Calculated properties

formula  space group  system  method  result  lab value
In2GaAlO6  R3  -1.6% biaxial strain in the (0001) plane  PBE  computed band gap 2.03 eV  -
cubic SrSnNbTiO6  #216  -  PBEsol  density of states within about 0.2 eV of the Fermi level 0.269 states/eV per atom  -
orthorhombic ordered Ga0.75Al0.25P0.5As0.5  #25  +1% axial strain in the [001] direction  GFN1-xTB (tight binding)  volume 22.8 Å³ per atom  -
ZrWC2  R-3m  -  LDA  lowest optical phonon at the zone centre (negative if imaginary) 117.9 cm⁻¹  -
tetragonal Cr2Tl  #139  -1.5% (001) biaxial strain  r2SCAN  density of states within about 0.2 eV of the Fermi level 0.763 states/eV per atom; mean Fermi velocity 3.604 10⁵ m/s; energy relative to the unstrained cell 4.265 meV/atom; mean in-plane stress, positive in tension -2.951 GPa  -
rhombohedral Ti2Si3C5  #160  -  PBEsol  hole mass (harmonic mean over directions) 0.759 m_e  -
orthorhombic HCoS2  #63  -  PET-OMat-S (machine-learned potential)  energy of formation -0.24 eV per atom  -
rock-salt TiC  Fm-3m  -  PBE  density of states within about 0.2 eV of the Fermi level 0.150 states/eV per atom; mean Fermi velocity 5.697 10⁵ m/s; shear modulus (Hill average) 179.1 GPa; Young's modulus (Hill average) 434.4 GPa; elastic constant C11 513.9 GPa; elastic constant C12 120.8 GPa  shear modulus = 182 GPa (cubic, polycrystal, 293 K, isotropic average from single-crystal data), Young's modulus = 451 GPa (fcc), C11 = 500 GPa (cubic, single crystal, 298 K), C12 = 113 GPa
cubic tungstia  #221  +1.5% axial strain in the [111] direction  PET-MAD-S 1.6 (machine-learned potential)  lowest optical phonon at the zone centre (negative if imaginary) -253.7 cm⁻¹  -
tetragonal ordered Mg0.5Cd0.5Te  #122  +1% axial strain in the [001] direction  PBEsol  lattice constant a 6.431 Å; lattice constant c 13.08 Å; density 4.812 g/cm³; mean distance to the nearest neighbour 2.794 Å; shortest distance from Te to its first shell of neighbours 2.788 Å; longest distance from Te to its first shell of neighbours 2.814 Å  -
hexagonal La2ZrN2S2  #187  -  HSEsol  computed smallest direct gap 1.078 eV  -
trigonal ordered Cd0.25Zn0.75S  #156  -0.75% (10-10) biaxial strain  r2SCAN+D4  volume 20.5 Å³ per atom  -
hexagonal yttrium sesquioxide  #164  -  MACE-MPA-0 (machine-learned potential)  shear modulus (Hill average) 46.84 GPa; Young's modulus (Hill average) 126.7 GPa; elastic constant C11 247.6 GPa; elastic constant C12 138.4 GPa; elastic constant C13 102.0 GPa; elastic constant C33 159.7 GPa  Y2O3 (Ia-3): shear modulus = 67 GPa, Young's modulus = 174 GPa (ceramic)
tetragonal tellurium(II) iodide  #136  -  r2SCAN+D3(BJ)  volume 49.1 Å³ per atom  -
monoclinic ordered PbGe0.5Si0.5  #12  -  PET-OMat-S (machine-learned potential)  shear modulus (Hill average) 4.20 GPa; Young's modulus (Hill average) 12.01 GPa  -
molybdenum  -  -  PBE  density of states within about 0.2 eV of the Fermi level 0.630 states/eV per atom; mean Fermi velocity 7.746 10⁵ m/s; shear modulus (Hill average) 117.3 GPa; Young's modulus (Hill average) 305.9 GPa; elastic constant C11 460.1 GPa; elastic constant C12 160.7 GPa  shear modulus = 126 GPa (polycrystal, 293 K), Young's modulus = 320 GPa (fiber), C11 = 460 GPa (single crystal, 293 K, ultrasonic), C12 = 176 GPa (bcc)
Ga3PAs2  I-4m2  -  PBE  bulk modulus 66 GPa  -
LaYAl2O6  P4/mmm  -  r2SCAN  volume 10.4 Å³ per atom  -
monoclinic ordered ZnGe0.5Si0.5N2  #7  +1.2% axial strain in the [001] direction  PBEsol  volume 10.9 Å³ per atom  -
orthorhombic zirconium(IV) silicate  #65  -  revPBE  computed smallest direct gap 1.516 eV  -
α-gallium sesquioxide  -  +1% (0001) biaxial strain  PBEsol  volume 9.9 Å³ per atom  unstrained Ga2O3 (C2/m): volume = 10.44 Å³/atom (273 K, diffraction)
tetragonal ordered Cs0.5Rb0.5F  #123  -  AM05  volume 22.2 Å³ per atom  -
rhombohedral ordered Cd0.5Zn0.5Se  #166  -  PET-MAD-S 1.6 (machine-learned potential)  lowest optical phonon at the zone centre (negative if imaginary) -25.59 cm⁻¹  -
trigonal ordered Ge0.75Si0.25  #156  -  optB86b-vdW  lowest optical phonon at the zone centre (negative if imaginary) 55.64 cm⁻¹  -